First-principles data

When unstrained F3 La1 (P-3c1) is measured, the band gap is 10.0 eV (approximate). According to QSGW, F3 La1 in No. 194 (uniaxial strain ∥ [0001]: +2%, transverse dimensions constant) has a calculated smallest direct gap of 12.76 eV and a median energy of the optical transitions of 18.36 eV.
According to DD-r2SCANH, Cd2 Li1 Sc1 Te4 in No. 121 has a calculated smallest direct gap of 2.923 eV.
According to hybrid DFT (HSE06), Pb5 Se6 Zn1 in No. 12 has a calculated smallest direct gap of 1.404 eV.
According to HSE06+D3(BJ), O3 S1 in No. 14 (+3% biaxial strain in (001), no Poisson relaxation) has a calculated smallest direct gap of 7.464 eV and a median energy of the optical transitions of 13.08 eV.
At the HSE06+D3(BJ) level, As1 Sb1 Te3 in No. 12 (remark: doubtful: the gap is so narrow that the bands may be crossed or inverted) shows a calculated smallest direct gap of 0.134 eV.
In the lab, unstrained Si3N4 (P31c) shows an optical gap of 5.6 eV (powder, diffuse reflectance edge). At the v2-sregTM level, alpha-Si3N4 in P31c (+5.4% shear strain between [0001] and [11-20]) shows a calculated smallest direct gap of 4.795 eV.
According to HSE06+D3, C16H24Cl2N2O4 in No. 2 (-2% isotropic strain within the (001) plane) has a calculated smallest direct gap of 2.598 eV, an energy relative to the unstrained cell of 0.604 meV/atom and a mean in-plane stress, positive in tension of -0.417 GPa.
At the MS1 level, ordered AlP0.5Sb0.5 in No. 122 (under uniaxial strain of -2.4% in the [100] direction) shows a calculated smallest direct gap of 1.691 eV.
Experimentally, BiFeO3 (R3c) has an ordered moment of 3.7 μB (perovskite, for Fe, neutron diffraction). At the HISS level, rhombohedral BiFeO3 in R3c shows a calculated smallest direct gap of 4.259 eV and a largest spin moment on one atom of 4.144 μB.
According to evGW0@r2SCAN, Bi1 Li3 O4 in No. 217 has a calculated smallest direct gap of 3.712 eV.
According to revTPSS, ordered Zn0.6Hg0.4S0.8Se0.2 in No. 119 has a calculated smallest direct gap of 0.470 eV.
At the hybrid DFT (HSE06) level, Ge1 Si10 Sn1 in No. 156 shows a calculated smallest direct gap of 1.085 eV.
According to DFT (PBEsol), Mg1 Pb3 S4 in No. 123 (+1% isotropic strain within the (001) plane) has a calculated smallest direct gap of 0.211 eV.
At the rev-vdW-DF2 level, Hf2PtSe3Te3 in Cm (-0.8% uniaxial strain along [100]) shows a calculated smallest direct gap of 0.303 eV.
At the HSE06+D3(BJ) level, In5GaAs6 in P3m1 (on the lattice of In5GaP6) shows a calculated smallest direct gap of 0.808 eV.
At the DFT (r2SCAN) level, ordered Cd0.25Hg0.25Zn0.5Te in No. 6 (+2.4% isotropic strain within the (001) plane) shows a calculated smallest direct gap of 0.552 eV.
According to HSE03, Bi1 Ge2 S5 Sc1 in No. 160 has a calculated smallest direct gap of 0.531 eV.
Measurements on unstrained SnO2 (tetragonal, P42/mnm) find a band gap of 3.6 eV. According to HSE12s, pyrite-type SnO2 in Pa-3 (+3.38% shear strain between [110] and [001]) has a calculated smallest direct gap of 3.072 eV.
At the DFT (PBEsol) level, Pb2ZnGe2O7 in P-421m shows a calculated smallest direct gap of 2.228 eV.
According to HISS, CuAl2PSe2 in I-4m2 has a calculated smallest direct gap of 2.511 eV.
According to DFT (LDA), C2 N4 O4 Te3 in No. 15 (under uniaxial strain of +1.2% in the [010] direction) has a calculated smallest direct gap of 0.794 eV.
At the DD-r2SCANH level, C18H16Cl2N4Pd in No. 2 (under 0.5 GPa pressure) shows a calculated smallest direct gap of 5.685 eV.
In the lab, unstrained Ge1 Hg2 Te4 (I-4) shows a band gap of 0.4 eV (polycrystal, Goldsmid-Sharp estimate from the measured Seebeck maximum). At the hybrid DFT (HSE06) level, Ge1 Hg2 Te4 in No. 82 (-2% isotropic strain within the (100) plane) shows a calculated smallest direct gap of 0.755 eV, an energy relative to the unstrained cell of 3.275 meV/atom and a mean in-plane stress, positive in tension of -0.793 GPa.
According to DFT (LDA), Ge1 N1 O2 Sc1 in No. 74 has a calculated smallest direct gap of 1.083 eV.